Simulation summary

According to SevenNet-l3i5 (machine-learned potential), full-Heusler TiRu2Al has a G_Hill of 48.05 GPa, a Hill-averaged Young's modulus of 132.4 GPa, an elastic stiffness constant C11 of 267.8 GPa, an elastic stiffness constant C12 of 137.6 GPa, an elastic stiffness constant C44 of 39.13 GPa and a Hill-averaged Poisson ratio of 0.378.
According to PET-MAD-S 1.6 (machine-learned potential), monoclinic W2GeSiO8 (C2/m, no. 12) has a G_Hill of 161.6 GPa, a Hill-averaged Young's modulus of 407.0 GPa, a Hill-averaged Poisson ratio of 0.259, a polycrystalline longitudinal elastic wave velocity v_l of 7.661 km s⁻¹, a transverse acoustic velocity v_T in polycrystalline form of 4.368 km s⁻¹ and a θ_D from the mean sound velocity of 676.7 K.
At the SevenNet-l3i5 (machine-learned potential) level, B1 aluminum nitride shows a G_Hill of 176.1 GPa, a Hill-averaged Young's modulus of 433.5 GPa, an elastic stiffness constant C11 of 390.5 GPa, an elastic stiffness constant C12 of 207.7 GPa, an elastic stiffness constant C44 of 272.5 GPa and a Hill-averaged Poisson ratio of 0.231. As measured, AlN (P63mc) has a shear modulus of 127 GPa (ceramic), a Young's modulus of 310 GPa (ceramic, 99.8% purity) and a Poisson's ratio of 0.238 (ceramic, hot pressed, 2 um grains, 1% voids).
According to SevenNet-0 (machine-learned potential), hexagonal lanthanum arsenide (P63/mmc, no. 194) (initial structure: NiAs type) has a G_Hill of 25.35 GPa, a Hill-averaged Young's modulus of 66.46 GPa and a total energy with respect to the NaCl-type structure of 120.0 meV per atom.
According to MACE-MPA-0 (machine-learned potential), rhombohedral CaLa2HfZn4 (R-3m, no. 166) has a G_Hill of 19.42 GPa, a Hill-averaged Young's modulus of 51.61 GPa, an elastic stiffness constant C11 of 83.32 GPa, an elastic stiffness constant C12 of 40.68 GPa, an elastic stiffness constant C13 of 28.35 GPa and an elastic stiffness constant C33 of 91.68 GPa.
According to DFT-r2SCAN, wurtzite InN (P63mc) has a G_Hill of 56.34 GPa, a Hill-averaged Young's modulus of 149.0 GPa, an elastic stiffness constant C11 of 223.0 GPa, an elastic stiffness constant C12 of 110.8 GPa, an elastic stiffness constant C13 of 91.43 GPa and an elastic stiffness constant C33 of 227.4 GPa. Experimentally, it has a C12 of 104 GPa (wurtzite, 300 K). Experimentally, InN (P63mc) has a C11 of 225 GPa (film, grazing-incidence inelastic x-ray scattering), a C13 of 108 GPa (film, grazing-incidence inelastic x-ray scattering) and a C33 of 265 GPa (film, grazing-incidence inelastic x-ray scattering).
According to SevenNet-l3i5 (machine-learned potential), cubic MnFeCo6 (Fm-3m, no. 225) (constrained to the MnFePd6 lattice) has a G_Hill of 31.32 GPa, a Hill-averaged Young's modulus of 81.78 GPa, an elastic stiffness constant C11 of 97.33 GPa, an elastic stiffness constant C12 of 56.41 GPa, an elastic stiffness constant C44 of 41.67 GPa and a Hill-averaged Poisson ratio of 0.305.
At the GFN1-xTB (tight binding) level, orthorhombic Ga5NP3As (Imm2, no. 44) shows a G_Hill of 37.34 GPa, a Hill-averaged Young's modulus of 94.94 GPa, a Hill-averaged Poisson ratio of 0.271, an empirical Vickers hardness estimate of 5.638 GPa, a polycrystalline longitudinal elastic wave velocity v_l of 5.287 km s⁻¹ and a transverse acoustic velocity v_T in polycrystalline form of 2.962 km s⁻¹.
At the SevenNet-l3i5 (machine-learned potential) level, tetragonal RuCo7 (P4/mmm, no. 123) shows a G_Hill of 81.73 GPa, a Hill-averaged Young's modulus of 209.5 GPa, an elastic stiffness constant C11 of 207.9 GPa, an elastic stiffness constant C12 of 121.2 GPa, an elastic stiffness constant C13 of 142.6 GPa and an elastic stiffness constant C33 of 213.8 GPa.
According to PET-OMat-S (machine-learned potential), monoclinic MnPbS2 (C2/m, no. 12) has a G_Hill of 27.05 GPa, a Hill-averaged Young's modulus of 70.73 GPa, a highest Gamma-point phonon wavenumber of the calculated cell of 255.4 1/cm, a Hill-averaged Poisson ratio of 0.307, a polycrystalline longitudinal elastic wave velocity v_l of 3.962 km s⁻¹ and a transverse acoustic velocity v_T in polycrystalline form of 2.090 km s⁻¹.
According to Stillinger-Weber (force field), monoclinic Cd3HgZn2S6 (Cm, no. 8) has a G_Hill of 32.86 GPa, a Hill-averaged Young's modulus of 84.93 GPa, a Hill-averaged Poisson ratio of 0.292, a polycrystalline longitudinal elastic wave velocity v_l of 4.660 km s⁻¹, a transverse acoustic velocity v_T in polycrystalline form of 2.524 km s⁻¹ and a θ_D from the mean sound velocity of 294.4 K.
At the optB88-vdW level, tetragonal Ge2SSe (P4/mmm, no. 123) shows a G_Hill of 43.81 GPa, a Hill-averaged Young's modulus of 105.3 GPa, an elastic stiffness constant C11 of 114.0 GPa, an elastic stiffness constant C12 of 51.59 GPa, an elastic stiffness constant C13 of 10.53 GPa and an elastic stiffness constant C33 of 155.7 GPa.
According to DFT-PBEsol, tetragonal sodium tantalate (P4/mbm, no. 127) has a G_Hill of 115.2 GPa, a Hill-averaged Young's modulus of 273.1 GPa, an elastic stiffness constant C11 of 232.8 GPa, an elastic stiffness constant C12 of 73.03 GPa, an elastic stiffness constant C13 of 64.59 GPa and an elastic stiffness constant C33 of 492.9 GPa.
According to PET-OMAD-S (machine-learned potential), orthorhombic Ti2CdPb (Pmmm, no. 47) has a G_Hill of 39.99 GPa, a Hill-averaged Young's modulus of 105.2 GPa, a Hill-averaged Poisson ratio of 0.316, a polycrystalline longitudinal elastic wave velocity v_l of 4.038 km s⁻¹, a transverse acoustic velocity v_T in polycrystalline form of 2.097 km s⁻¹ and a θ_D from the mean sound velocity of 262.0 K.
According to DFT-PBEsol, trigonal magnesium tin nitride (P3m1, no. 156) has a G_Hill of 56.79 GPa, a Hill-averaged Young's modulus of 147.6 GPa, an elastic stiffness constant C11 of 215.3 GPa, an elastic stiffness constant C12 of 95.30 GPa, an elastic stiffness constant C13 of 71.41 GPa and an elastic stiffness constant C33 of 200.3 GPa.
According to Stillinger-Weber (force field), trigonal Cd7ZnTe8 (P3m1, no. 156) has a G_Hill of 19.93 GPa, a Hill-averaged Young's modulus of 51.98 GPa, an elastic stiffness constant C11 of 73.92 GPa, an elastic stiffness constant C12 of 32.17 GPa, an elastic stiffness constant C13 of 28.04 GPa and an elastic stiffness constant C33 of 73.75 GPa.
At the SevenNet-l3i5 (machine-learned potential) level, rhombohedral Hg5STe4 (R3m, no. 160) shows a G_Hill of 11.75 GPa, a Hill-averaged Young's modulus of 31.66 GPa, an elastic stiffness constant C11 of 54.83 GPa, an elastic stiffness constant C12 of 26.68 GPa, an elastic stiffness constant C13 of 21.93 GPa and an elastic stiffness constant C33 of 60.37 GPa.
According to MACE-MPA-0 (machine-learned potential), hexagonal Ru5Pt (P-6m2, no. 187) has a G_Hill of 174.5 GPa, a Hill-averaged Young's modulus of 443.6 GPa, an elastic stiffness constant C11 of 611.0 GPa, an elastic stiffness constant C12 of 204.9 GPa, an elastic stiffness constant C13 of 179.9 GPa and an elastic stiffness constant C33 of 558.5 GPa.
At the DFT-PBEsol level, orthorhombic TiGeO4 (Cmmm, no. 65) shows a G_Hill of 122.1 GPa, a Hill-averaged Young's modulus of 312.0 GPa, a Hill-averaged Poisson ratio of 0.278, a polycrystalline longitudinal elastic wave velocity v_l of 8.800 km s⁻¹ and a transverse acoustic velocity v_T in polycrystalline form of 4.883 km s⁻¹.
At the DFT-r2SCAN level, cadmium telluride shows a G_Hill of 14.07 GPa, a Hill-averaged Young's modulus of 37.82 GPa, an elastic stiffness constant C11 of 51.66 GPa, an elastic stiffness constant C12 of 34.62 GPa and an elastic stiffness constant C44 of 19.70 GPa. In the lab, it shows a shear modulus of 14.2 GPa, a Young's modulus of 36.52 GPa (cubic), a C11 of 55.7 GPa (zincblende), a C12 of 36.5 GPa (single crystal, 293 K, ultrasonic) and a C44 of 19.9 GPa (cubic, single crystal).
According to PET-OMat-S (machine-learned potential), cubic manganese orthosilicate (Fd-3m, no. 227) (remark: not the ground state) has a G_Hill of 75.85 GPa, a Hill-averaged Young's modulus of 196.7 GPa, an elastic stiffness constant C11 of 248.5 GPa, an elastic stiffness constant C12 of 117.1 GPa, an elastic stiffness constant C44 of 83.49 GPa and a Hill-averaged Poisson ratio of 0.296. In the lab, Mn2SiO4 (Pnma) shows a shear modulus of 53.1 GPa (single crystal, 295 K, Brillouin spectroscopy). In the lab, Mn2SiO4 (olivine, Pnma) shows a Poisson's ratio of 0.314 (single crystal, 298 K, Hill average of single-crystal constants, resonance).
According to PET-OMAD-S (machine-learned potential), cubic Sr6N2BiSb (Fm-3m, no. 225) has a G_Hill of 43.68 GPa, a Hill-averaged Young's modulus of 102.1 GPa, an elastic stiffness constant C11 of 113.0 GPa, an elastic stiffness constant C12 of 20.45 GPa, an elastic stiffness constant C44 of 42.02 GPa and a Hill-averaged Poisson ratio of 0.169.
At the EAM (force field) level, Au2Ag3Pd3 (P4mm) shows a G_Hill of 37.46 GPa, a Hill-averaged Young's modulus of 103.4 GPa, an elastic stiffness constant C11 of 173.6 GPa, an elastic stiffness constant C12 of 133.4 GPa, an elastic stiffness constant C13 of 127.5 GPa and an elastic stiffness constant C33 of 165.4 GPa.
At the EAM (force field) level, monoclinic Co10Pt5Ni (Pm, no. 6) shows a G_Hill of 57.80 GPa and a Hill-averaged Young's modulus of 159.2 GPa.